Computed values

Within PBE+rVV10L, a sheet of As2Te3 is found to have a theoretical widest gap in the density of states around EF of 0.631 eV and a theoretical E_gap (HOMO-LUMO) of 0.631 eV.

Within r2SCAN+rVV10, N substituting for O (3-fold site) in MnSO4 [Cmcm] (12.5% N) is found to have a theoretical widest gap in the density of states around EF of 0.752 eV and a theoretical E_gap (HOMO-LUMO) of 0.000 eV.

The neutral P_As defect in Ga2AlP2As [Cm] (36-atom cell) was studied in HSE06@PBE, where its theoretical widest gap in the density of states around EF equals 2.271 eV and its theoretical E_gap (HOMO-LUMO) equals 2.271 eV.

Ga3Al3As2Sb4 [P1] was studied in DFT-PBEsol, where its theoretical widest gap in the density of states around EF equals 0.422 eV and its theoretical E_gap (HOMO-LUMO) equals 0.422 eV.

The Cl_O defect in tetragonal scheelite BiVO4 (12.5% Cl) was studied in PBE0 (remark: doubtful), where its theoretical widest gap in the density of states around EF equals 3.654 eV.

In substituting for Cd (site 2 of 2) in Cd2MnS3 [P3m1] (25% In) was studied in DFT-HSE06 (remark: not the ground state; doubtful: the moment doesn't fit the electron count, so bands are partly filled on this k-mesh), where its theoretical widest gap in the density of states around EF equals 0.264 eV, its theoretical E_gap (HOMO-LUMO) equals 0.000 eV, its M_tot per cell equals 9.125 Bohr magnetons and its maximum spin magnetic moment on a single atom equals 4.511 Bohr magnetons.

Within HSE06@PBE, the Si_C defect in CaCdC2O6 [R-3] (1 in 8) is found to have a theoretical widest gap in the density of states around EF of 5.165 eV and a theoretical E_gap (HOMO-LUMO) of 5.165 eV.

The neutral V_N defect (next to 4 In) in In3Ga2AlN6 [P3m1] (36-atom cell) was studied in DFT-PBEsol (remark: doubtful: the moment doesn't fit the electron count, so bands are partly filled on this k-mesh), where its theoretical widest gap in the density of states around EF equals 0.719 eV and its theoretical E_gap (HOMO-LUMO) equals 0.000 eV.

Ti substituting for Nb in Li2TaNbO6 [R3] (1 in 4) was studied in DFT-HSE06, where its theoretical widest gap in the density of states around EF equals 4.597 eV, its theoretical E_gap (HOMO-LUMO) equals 0.000 eV, its M_tot per cell equals 1 Bohr magnetons and its maximum spin magnetic moment on a single atom equals 0.126 Bohr magnetons.

Measurements on PbSeO3 (P21/m) find a band gap of 3.17 eV. PbSeO3 [P21/m] was studied in vdW-DF, where its theoretical widest gap in the density of states around EF equals 2.898 eV and its theoretical E_gap (HOMO-LUMO) equals 2.898 eV.

In the lab, InF3 (R-3c) shows a band gap of 8.2 eV. InF3 [R-3c] was studied in DFT-r2SCAN, where its theoretical widest gap in the density of states around EF equals 5.066 eV and its theoretical E_gap (HOMO-LUMO) equals 5.066 eV.

Within HSE06@PBE, ordered AlP0.5As0.5 [R3m] is found to have a theoretical widest gap in the density of states around EF of 2.071 eV and a theoretical E_gap (HOMO-LUMO) of 2.071 eV.

A neutral Ge-on-Si antisite in Ge3Si3N8 [R-3m] (28-atom cell) was studied in DFT (LDA), where its theoretical widest gap in the density of states around EF equals 2.636 eV and its theoretical E_gap (HOMO-LUMO) equals 2.636 eV.

Measurements on MnNiO3 (rhombohedral, R-3) find a band gap of 2.2 eV (nanostructure, UV-visible absorption). Within HSEsol, the neutral V_Mn defect in ilmenite-type MnNiO3 (40-atom cell) (remark: doubtful) is found to have a theoretical widest gap in the density of states around EF of 1.334 eV.

Experiment gives undoped GeO2 (rutile, P42/mnm) a band gap of 4.68 eV (10 K, optical absorption). Within HSEsol, the Fe_Ge defect in argutite (GeO2) (1 in 8) is found to have a theoretical widest gap in the density of states around EF of 1.798 eV, a theoretical E_gap (HOMO-LUMO) of 1.798 eV, a M_tot per cell of 2 Bohr magnetons and a maximum spin magnetic moment on a single atom of 1.890 Bohr magnetons.

A neutral Te vacancy (site 1 of 5) in Mg3Cd3SeTe5 [P3m1] (36-atom cell) was studied in DFT-PBE, where its theoretical widest gap in the density of states around EF equals 0.951 eV and its theoretical E_gap (HOMO-LUMO) equals 0.951 eV.

As measured, undoped Mg2SiO4 (forsterite, Pnma) has a band gap of 8.7 eV (300 K, normal-incidence specular reflectance). The N_O defect (site 2 of 2) in Mg2SiO4 [P-3m1] (1 in 24) was studied in DFT-PBEsol, where its theoretical widest gap in the density of states around EF equals 3.229 eV and its theoretical E_gap (HOMO-LUMO) equals 0.745 eV.

Within DFT-HSE06, a neutral Hf vacancy (6-fold site) in a sheet of Hf3S5Te (27-atom cell) is found to have a theoretical widest gap in the density of states around EF of 1.544 eV and a theoretical E_gap (HOMO-LUMO) of 1.544 eV.

Within DFT-r2SCAN, the S_O defect (site 9 of 9) in Na5H7Se4O18 [P-1] (1 in 18) is found to have a theoretical widest gap in the density of states around EF of 3.366 eV and a theoretical E_gap (HOMO-LUMO) of 3.366 eV.

A neutral O vacancy (site 3 of 3) in a sheet of H2Al2SO3 (32-atom cell) was studied in DFT-PBEsol, where its theoretical widest gap in the density of states around EF equals 2.005 eV and its theoretical E_gap (HOMO-LUMO) equals 2.005 eV.

Within PBE0@PBE, the neutral Ga_Al defect in ordered Ga0.5Al0.5P0.5Sb0.5 [Pmm2] (32-atom cell) is found to have a theoretical widest gap in the density of states around EF of 1.433 eV and a theoretical E_gap (HOMO-LUMO) of 1.433 eV.

Within vdW-DF-cx, the neutral V_I defect (next to 1 Ag and 2 In) in AgInI4 [P2/m] (24-atom cell) is found to have a theoretical widest gap in the density of states around EF of 1.374 eV and a theoretical E_gap (HOMO-LUMO) of 0.000 eV.

In the lab, MoSe2 (P63/mmc) shows a band gap of 1.1 eV (indirect). 2H-MoSe2 was studied in DFT-HSE06, where its theoretical widest gap in the density of states around EF equals 1.350 eV and its theoretical E_gap (HOMO-LUMO) equals 1.350 eV.

The P_S defect (site 3 of 4) in HfSnS4 [P3m1] (2.78% P) was studied in PBE+D3(BJ) (remark: doubtful: the moment doesn't fit the electron count, so bands are partly filled on this k-mesh), where its theoretical widest gap in the density of states around EF equals 0.671 eV and its theoretical E_gap (HOMO-LUMO) equals 0.000 eV.